Calculated properties

Be8 Ga1 Rh1 in R3̄m / r²SCAN / K0: 146 GPa
ordered Cd₀.₇₅Zn₀.₂₅Se in P4̄3m / r²SCAN / K0: 55 GPa
ordered Na₀.₂₅Li₂.₇₅P in Pm3̄m / r2SCAN+rVV10 / K0: 46 GPa
Ge2 Ni10 O16 Sb1 in R3̄m / r²SCAN / K0: 181 GPa
Cs4Hf3O7(O2) in P-1 / r²SCAN / K0: 43 GPa
Na4 O1 Pd2 in I4/mmm / r²SCAN / K0: 56 GPa
Cs3 O4 Rb1 Sn1 in P2₁/c / r²SCAN / K0: 30 GPa
Be1 Mg1 O2 in I4̄2d / r2SCAN+rVV10 / K0: 166 GPa
Al1 W1 in P4/nmm / PBEsol / K0: 197 GPa
barium disilicide in I4₁/amd / r²SCAN / K0: 49 GPa [lab value: BaSi2 (Pnma): bulk modulus = 27.9 GPa]
Al2 As4 Mg1 Si1 in I4̄2m / r²SCAN / K0: 71 GPa
ordered GaSb₀.₇₅P₀.₂₅ in I4̄2m / r²SCAN / K0: 60 GPa
Pt2SiS6 in C2/m / r2SCAN+rVV10 / K0: 48 GPa
Al14 Mg5 P24 Si5 in P1 / PBEsol / K0: 82 GPa
Al1 Co4 Mn2 Sn1 in R3̄m / r²SCAN / K0: 179 GPa
S4 Zr3 in Cmmm / r²SCAN / K0: 103 GPa